* stannite Cu₂CdSiTe₄: HSEsol V/N 27.2 A^3/atom
* LiCuSe (space group I4/mmm): r2SCANh V/N 23.7 A^3/atom
* Y₂Nb₃Si₄ (space group P2₁/c): r2SCAN meta-GGA V/N 18.0 A^3/atom
* Cs₄Co₃O₈ (space group P-4): r2SCAN+U V/N 19.8 A^3/atom
* GaAlP2 (space group P-4m2): r2SCAN+rVV10 V/N 20.3 A^3/atom
* Pd₄BiSb₁₂ (space group P1): r2SCAN meta-GGA V/N 25.6 A^3/atom
* K₂SbBr₆ (space group P2₁/c): r2SCAN meta-GGA V/N 33.9 A^3/atom
* V₂B₂As (space group P6₃/mmc): DFT (PBE) V/N 10.5 A^3/atom
* BaTi₄O₉ (space group Pmmn): r2SCAN meta-GGA V/N 12.5 A^3/atom
* Na₂Be₂GeSe (space group Pmm2): r2SCAN+rVV10 V/N 19.5 A^3/atom
* Sr₃Pt₁₈Au₄ (space group R-3m): r2SCAN meta-GGA V/N 18.5 A^3/atom
* CsTiF₄ (space group P4/mmm): DFT (PBEsol) V/N 17.3 A^3/atom; vs measured: CsTiF4 (P4/nmm): volume 16.91 Å³/atom (diffraction)
* Sc₃PS₃ (space group Pm-3m): r2SCAN+rVV10 V/N 19.9 A^3/atom
* Ti₃ZnGa₂Al₄ (space group Cmmm): r2SCAN meta-GGA V/N 15.3 A^3/atom
* YbScAs₂ (space group R-3m): r2SCAN meta-GGA V/N 22.3 A^3/atom
* CsBaNbSe₄ (space group P2₁): DFT (PBE) V/N 38.4 A^3/atom
* CsCrF3 (space group P4/mbm): r2SCAN+U V/N 16.9 A^3/atom
* Tm₂Pt₂Sn (space group P4/mbm): DFT (PBE) V/N 21.5 A^3/atom
* Ba₂AuGe₃ (space group Fmmm): r2SCAN meta-GGA V/N 27.9 A^3/atom
* UNiGa (space group P-62m): r2SCAN meta-GGA V/N 17.3 A^3/atom; vs measured: volume 17.32 Å³/atom (diffraction)
* PdCl₂ (space group C2/c): HSE06+D3 V/N 23.1 A^3/atom; vs measured: PdCl2 (Pnnm): volume 23.33 Å³/atom (diffraction)
* Hf₂Mn₃Fe (space group P6₃/mmc): r2SCAN meta-GGA V/N 15.3 A^3/atom
* MnTiBr₅ (space group P2/c): r2SCAN+U+rVV10 V/N 28.0 A^3/atom
* SiNH (space group Iba2): r2SCAN meta-GGA V/N 12.9 A^3/atom
* Lu₂Fe₃Si (space group P6₃/mmc): DFT (PBE) V/N 15.3 A^3/atom
* SbBr₄Cl (space group Pmmn): r2SCAN+D4 V/N 35.8 A^3/atom
* KNaTe₅ (space group Cmcm): r2SCAN+rVV10 V/N 34.9 A^3/atom
* MgCd₂TeO₆ (space group R3): HSEsol V/N 11.4 A^3/atom
* CsBaTaO₄ (space group Pnma): HSEsol V/N 16.7 A^3/atom
* MnF₄ (space group P-1): r2SCAN+U V/N 11.7 A^3/atom
* Fr₂CoO₃ (space group Cmcm): r2SCAN+U V/N 23.6 A^3/atom
* Ce2MgNi2 (space group P4/mbm): r2SCAN meta-GGA V/N 20.4 A^3/atom